Simulation summary

crystal; symmetry; case; functional; remark; result; lab value
lithium borocarbide; P63/mmc; -; r2SCAN; -; energy of formation -0.45 eV per atom; -
Fe3B2; P4/mbm; -; r2SCAN with spin-orbit coupling in second variation; -; orbital moment of the most magnetic atom in r2SCAN 0.052 μB; -
technetium silicide Tc2Si; I4/mmm; -; the RPA on the bulk modulus (on r2SCAN's orbitals); -; bulk modulus by the RPA 283.1 GPa; -
SrIr2Al3; P6/mmm; -; r2SCAN; -; "density 8.36 g/cm³; energy above competing phases 165 meV/atom; cohesive energy 5.13 eV/atom; states at Fermi level 0.44 per eV per atom"; -
lanthanum molybdenum oxide LaMoO3; Pnma; -; r2SCAN+U; -; "density 6.98 g/cm³; energy above competing phases -72 meV/atom"; -
GeV2O6; P-1; -; r2SCAN+U; -; calculated least direct gap 0.89 eV; -
Ca4CdO5; C2/m; -; r2SCAN; -; "density 4.31 g/cm³; energy above competing phases 0 meV/atom; cohesive energy 5.20 eV/atom"; -
yttrium iron aluminum silicide Y3FeAl3Si2; P-62m; -; PBEsol; -; "density 4.59 g/cm³; energy above competing phases 1 meV/atom; states at Fermi level 0.40 per eV per atom"; -
CsCl-type ScRu; -; -; revTPSS; -; "density 7.56 g/cm³; states at Fermi level 0.85 per eV per atom"; density = 7.4 g/cm³ (B2)
intermetallic Y2Ru; I4/mcm; -; r2SCAN+DMFT at 600 K with a fixed double counting; -; magnetic ions' share of the states at the poorer edge of the gap by DMFT, taken as 0 if there is no gap or a wide band sets it 0.00 %; -
CaIn; Pm-3m; -; the RPA on formation and cohesion (on r2SCAN's orbitals); from fcc In; formation energy by the RPA -0.44 eV per atom; -
zirconium tantalum nitride ZrTa2N; P4/nmm; -; r2SCAN; -; "shear strain at the peak stress 30 %; ideal shear strength of the (001) planes along a 19.68 GPa"; -
dysprosium sulfide Dy3S4; I-43d; -; r2SCAN; 4f moments left out; net moment 0.00 μB per atom; -
CrVO4-type vanadium(III) orthophosphate; Cmcm; -; r2SCAN+U+rVV10; -; "largest atomic moment 1.52 μB; magnetisation 0.00 T; lead of parallel spins over the best other order -25 meV per magnetic atom"; ordered moment = 0.8 μB (for V, 2 K, neutron powder diffraction)
FeB-type HfSi; Pnma; -; PBEsol; -; volume 16.7 Å³ per atom; volume = 16.97 Å³/atom (diffraction)
silver bismuth sulfide AgBi5S8; C2/m; (31-2) facet; r2SCAN; -; surface energy 0.31 J/m²; -
MoTeSe; P-3m1; -; r2SCAN+rVV10; -; "density 7.25 g/cm³; energy above competing phases 29 meV/atom; cohesive energy 4.24 eV/atom"; -
two-layer pseudowollastonite (monocalcium silicate); -; -; r2SCAN; -; calculated band gap 5.45 eV; -
Sr2Zn3Sn6; Cmcm; (021) surface; r2SCAN; -; surface energy 0.67 J/m²; -
copper vanadium oxide Cu11V6O26; P-1; -; r2SCAN+U; -; energy of formation -1.56 eV per atom; -
molybdenum iron silicide Mo4Fe4Si7; I4/mmm; -; r2SCAN; -; net moment 0.00 μB per atom; -
intermetallic Li6CuGa2; R-3m; (22-43) facet; r2SCAN; -; work function 3.09 eV; -
ZnAl2GeN4; I-42m; -; AFQMC on the volume (with the RPA's size correction); -; "bulk modulus by AFQMC 194 GPa; volume by AFQMC 10.96 Å³ per atom; correction by AFQMC to the volume 1.0 %"; -
antimonselite (diantimony triselenide); -; (100) facet; r2SCAN+rVV10; -; surface energy 0.21 J/m²; -
Nd2MoTe4O14; P-1; -; r2SCAN+rVV10; -; energy of formation -2.04 eV per atom; -
scandium mercury nitride Sc3HgN; Pm-3m; (100) facet; r2SCAN; -; surface energy 1.59 J/m²; -
Th3B2C3; P2/m; (001) facet; r2SCAN; -; surface energy 1.19 J/m²; -
zirconium iron germanide Zr2Fe3Ge; P63/mmc; -; PBEsol+DMFT at 600 K with a fixed double counting, paramagnetic; -; "paramagnet's gap by DMFT 0.0 eV; mass enhancement by DMFT 2.78; electronic heat capacity coefficient γ by DMFT, per formula unit 109.6 mJ/(mol K²); largest instantaneous local moment along one axis by DMFT 2.08 μB; paramagnet's largest lasting local moment along one axis by DMFT 1.15 μB"; -
Al4SiO8; C2/m; -; r2SCAN; -; bulk modulus 204 GPa; Al4SiO8 (mullite, Pbam): bulk modulus = 167.5 GPa (single crystal, 298 K, derived from single-crystal elastic constants, resonant ultrasound spectroscopy)
titanium iron silicide TiFeSi; P-62m; -; r2SCAN; -; bulk modulus 159 GPa; -
lithium silver iodide LiAgI2; P3m1; (11-20) facet; r2SCAN; -; surface energy 0.12 J/m²; -
barium magnesium aluminum nitride BaMg2Al2N4; Cm; -; r2SCAN; -; "density 4.25 g/cm³; energy above competing phases 6 meV/atom; cohesive energy 4.74 eV/atom"; -